Calculated properties

| Formula | Symmetry | Functional | Remark | Result | experimental value |
|---|---|---|---|---|---|
| Cu$_{3}$F$_{6}$KO$_{8}$P$_{3}$ | C2/c | r²SCAN shifted to the HSE06 gap | - | RI (λ = 589 nm, ⊥ ab plane) 1.54; refractive index n$_{b}$ at 589 nm 1.55; refractive index along the a axis at 589 nm 1.56 | - |
| rhombohedral FrBiO3 | R-3 | r2SCAN | - | number of electrons in occupied 6s states per Bi atom 1.0; occupied Bi 6s band center relative to the valence band maximum -8.18 eV; number of electrons in occupied 6p states per Bi atom 1.1; occupied Bi 6p band center relative to the valence band maximum -3.09 eV; number of electrons in occupied 2p states per O atom 5.0; occupied O 2p band center relative to the valence band maximum -1.26 eV | - |
| CsGdSeTe$_{2}$Zn | Cmcm | HSE06 | - | calculated direct gap E$_{g}$^dir 2.08 eV; calculated band gap in the presence of spin-orbit coupling 1.93 eV | - |
| Au$_{7}$Ca$_{2}$Sn$_{2}$ | C2/m | r2SCAN | - | number of electrons in occupied 5d states per Au atom 9.7; occupied Au 5d band center relative to the Fermi level -4.71 eV; number of electrons in occupied 5s states per Sn atom 1.7; occupied Sn 5s band center relative to the Fermi level -7.25 eV; number of electrons in occupied 5p states per Sn atom 3.0; occupied Sn 5p band center relative to the Fermi level -3.37 eV | - |
| C$_{21}$H$_{12}$OS$_{2}$ | P2/c | r²SCAN+rVV10 | - | average volume per atom 10 Å^3/atom | volume = 10.89 Å³/atom (293 K, diffraction) |
| Ni$_{2}$SbSn | Pmmn | r2SCAN | - | modulus of rigidity 60.0 GPa; elastic modulus 156 GPa; transverse contraction ratio 0.30; density 8.74 g/cm³; bulk modulus under hydrostatic loading 128 GPa; elastic anisotropy (universal index) 0.34 | - |
| AlBaS$_{4}$Y | P2$_{1}$/m | r²SCAN+rVV10 | - | pressure coefficient of the band gap dE_g/dP -50.1 meV/GPa; calculated volume deformation potential of the band gap a$_{V}$ 2.20 eV; calculated a$_{V}$ (lowest direct gap) 0.63 eV; bulk modulus under hydrostatic loading 43.9 GPa | - |
| Ba2LaIr | R3m | r2SCAN | - | average volume per atom 45 Å^3/atom | - |
| Ag$_{3}$F$_{12}$Zn$_{4}$ | Im$\bar{3}$ | r2SCAN | metallic, and in good metals electrons carry most of the heat | Pugh's ratio B/G 3.40; longitudinal sound velocity v$_{L}$ 5.04 km s⁻¹; transverse elastic wave velocity v$_{t}$ 2.32 km s⁻¹; average acoustic velocity 2.61 km s⁻¹; Θ$_{D}$ 332 K; minimum lattice thermal conductivity κ$_{min}$ 0.98 W/(m K) | - |
| Br$_{8}$CoRb$_{3}$Tl$_{3}$ | R$\bar{3}$m | r²SCAN+U+rVV10 | - | abs(m$_{spin}$) on Co (SOC) 2.71 μB; total spin magnetic moment with spin-orbit coupling 3.00 μB per formula unit | - |
| BaCaSe2 | P4/nmm | HSE06 | - | calculated direct gap E$_{g}$^dir 2.69 eV; calculated band gap in the presence of spin-orbit coupling 2.55 eV; calculated min. direct gap (incl. SOC) 2.55 eV | - |
| AgO$_{6}$SbW | P$\bar{3}$1c | r2SCAN | - | elastic modulus c$_{11}$ 219 GPa; elastic modulus c$_{12}$ 141 GPa; elastic modulus c$_{13}$ 34.7 GPa; elastic modulus c$_{33}$ 61.5 GPa; elastic modulus c$_{44}$ 10.7 GPa; elastic modulus c$_{15}$ 0.2 GPa | - |
| FSe$_{2}$SnSr | P4/nmm | r2SCAN | - | CIE 1976 lightness 52; CIE a* -4; CIELAB b* -18; C* 18 | - |
| Cs2RbNdF6 | P21/c | r2SCAN | - | average volume per atom 24 Å^3/atom | - |
| Fe$_{6}$GeTi | P4/mmm | r2SCAN | - | number of electrons in occupied 4p states per Ge atom 3.4; occupied Ge 4p band center relative to the Fermi level -4.49 eV | - |
| Pt3Pb2Se2 | Cmcm | r2SCAN | - | absorptive part ε$_{2}$ of the interband dielectric function averaged from 800 to 2500 nm 22 | - |
| Ca2PdCu4Ge3 | P-4m2 | r2SCAN | - | number of electrons in occupied 4d states per Pd atom 9.5; occupied Pd 4d band center relative to the Fermi level -2.99 eV; number of electrons in occupied 3d states per Cu atom 9.7; occupied Cu 3d band center relative to the Fermi level -3.28 eV; number of electrons in occupied 4s states per Ge atom 1.6; occupied Ge 4s band center relative to the Fermi level -8.71 eV | - |
| AlGa$_{2}$Hf | I4/mmm | r2SCAN | - | calculated band gap in the presence of spin-orbit coupling 0.00 eV | - |
| CrN$_{2}$Sr | P2$_{1}$/c | r2SCAN | - | number of electrons in occupied 3d states per Cr atom 4.4; occupied Cr 3d band center relative to the valence band maximum -3.59 eV; number of electrons in occupied 2p states per N atom 4.3; occupied N 2p band center relative to the valence band maximum -4.19 eV | - |
| Br$_{5}$KU | C2/c | r²SCAN+U shifted to the HSE06 gap | - | lowest photon energy with direct absorption coefficient α$_{dir}$ ≥ 1 μm⁻¹ 3.76 eV; calculated absorption onset relative to the band gap 0.54 eV; lowest photon energy with direct absorption coefficient α$_{dir}$ ≥ 10 μm⁻¹ 4.07 eV; direct absorption coefficient at 589 nm 0.00 per μm; theoretical maximum power conversion efficiency of a 0.5 μm thick solar cell from direct absorption 0.6 % | - |
| Br$_{2}$Cl$_{6}$K$_{3}$W | C2/m | r²SCAN+U+rVV10 | - | effective mass of holes in the b direction 2.9 mₑ; hole effective mass at 12° from the c* axis 6.3 mₑ; m* of holes at 12° from the a-axis 11 mₑ | - |
| MgFePd2 | P4/mmm | r2SCAN | - | λ$_{dip}$ (reflectance) 420 nm; reflectivity at the dip wavelength 47 % | - |
| Au$_{2}$Ca$_{5}$Pt | Pbam | r2SCAN | - | (ρλ)_max (worst transport axis) 32.9 ×10⁻¹⁶ Ω m² | - |
| Cu$_{2}$NiO$_{2}$ | C2/c | r²SCAN+U | - | elastic modulus c$_{46}$ -8.8 GPa | - |
| CuLa$_{2}$Pt$_{3}$Si$_{4}$ | P$\bar{4}$m2 | r2SCAN | - | average Bader volume per La atom 20.1 Å³; average Bader volume per Pt atom 23.9 Å³; average Bader volume per Cu atom 14.4 Å³; average Bader volume per Si atom 13.6 Å³ | - |
| CoPtSc$_{4}$ | C2/c | r2SCAN | - | average QTAIM charge of Sc 1.34 e; average QTAIM charge of Co -2.32 e; average QTAIM charge of Pt -3.04 e | - |
| Cd$_{3}$O$_{4}$Rb$_{2}$ | C2/c | r2SCAN | - | number of electrons in occupied 4p states per Rb atom 6.0; occupied Rb 4p band center relative to the valence band maximum -10.25 eV; number of electrons in occupied 4d states per Cd atom 9.9; occupied Cd 4d band center relative to the valence band maximum -6.71 eV; number of electrons in occupied 2p states per O atom 5.3; occupied O 2p band center relative to the valence band maximum -1.47 eV | - |
| Cu$_{4}$Ti$_{3}$Zn | P4/mmm | r2SCAN | - | average volume per atom 14 Å^3/atom | - |
| CaPt$_{4}$Y | F$\bar{4}$3m | r2SCAN | - | bare conduction-electron plasma energy E$_{p}$ 4.74 eV; energy of the lowest plasmon mode 11.93 eV; α$_{s}$ (opaque sample) 39 %; daylight transmission at 10 nm thickness 21 %; absorptive part ε$_{2}$ of the interband dielectric function averaged from 800 to 2500 nm 38 | - |
| AtPSe | P2$_{1}$/c | r²SCAN+rVV10 | - | average QTAIM charge of P 0.29 e; average QTAIM charge of Se -0.25 e; average QTAIM charge of At -0.05 e | - |
| Ba$_{2}$YZn$_{6}$ | P6/mmm | r2SCAN | - | CIE 1976 lightness 82; CIE a* 4; CIELAB b* 14; C* 15 | - |
| Ca$_{5}$In$_{3}$La | P6$_{3}$/mcm | r2SCAN | - | La atomic magnetic moment μ(La) 0.21 μB; In atomic magnetic moment μ(In) 0.05 μB | - |